Compound, Symmetry, Functional, ΔHf [eV/atom], lab value
Na₂ZrO₃, "C2/m, No. 12", DFT-r2SCAN, -2.81, "Na2ZrO3 (C2/c): formation enthalpy -1686 kJ/mol (powder, 298.15 K, hydrofluoric-acid solution calorimetry)"
NiTi11O24, C222, r2SCAN+U, -3.05, -
CsLi₂Sb, "Pmmn, No. 59", r2SCAN+rVV10, -0.70, -
YHg₂Te₄, "R3̄m, No. 166", r2SCAN+rVV10, -0.58, -
Mg₂Cd₁₅Si₆B₂O₃₂, "P1̄, No. 2", DFT-r2SCAN, -2.05, -
CsHf16Si16Sb9Te7, Cm, r2SCAN+rVV10, -0.67, -
Pb₂HfO₄, "P4₂/mbc, No. 135", DFT-HSE06, -2.15, -
NaGaSi2O6, Pbcn, DFT-r2SCAN, -2.67, -
MoIn₃₁Sn₁₆SbTe₁₅, "P1, No. 1", r2SCAN+rVV10, -0.15, -
Ag₂BiBrF₄, "C2/m, No. 12", DFT-HSE06, -1.62, -
BiSeO₄, "P1̄, No. 2", HSE06+D3, -0.83, -
B3AsP2, Cc, r2SCAN+rVV10, -0.36, -
Bi₁₂MnGa₁₁O₄₈, "Cmmm, No. 65", DFT-HSE06, -1.17, -
BaCu₂O(AsO₄), "P2₁2₁2₁, No. 19", DFT-r2SCAN, -1.57, -
BaTi₄N₄, "P4̄2m, No. 111", DFT-r2SCAN, -1.44, -
Al2Mo3O12, Ia-3d, r2SCAN+U+rVV10, -2.25, -
Sc₅Sb₃O₁₂, "I4̄3m, No. 217", DFT-r2SCAN, -2.81, -
LaTe₃, "P2₁/m, No. 11", r2SCAN+D4, -1.06, -
LaSbO3, Pnma, PBE0, -2.41, -
CsK₃LaBi₃S₈, "R32, No. 155", DFT-r2SCAN, -1.22, -
layered Li₂MnO₃, -, r2SCAN+U, -2.20, "formation enthalpy -1230 kJ/mol, or -2.13 eV/atom (powder, quoted experimental value)"
Be₂Si₂AsP₃, "C2, No. 5", DFT-r2SCAN, -0.41, -
B-Ta2O5, C2/c, DFT-PBEsol, -2.89, Ta2O5 (phase not stated): formation enthalpy -486 kcal/mol (298 K)
BiSbSe₂S, "C2/m, No. 12", r2SCAN+D4, -0.34, -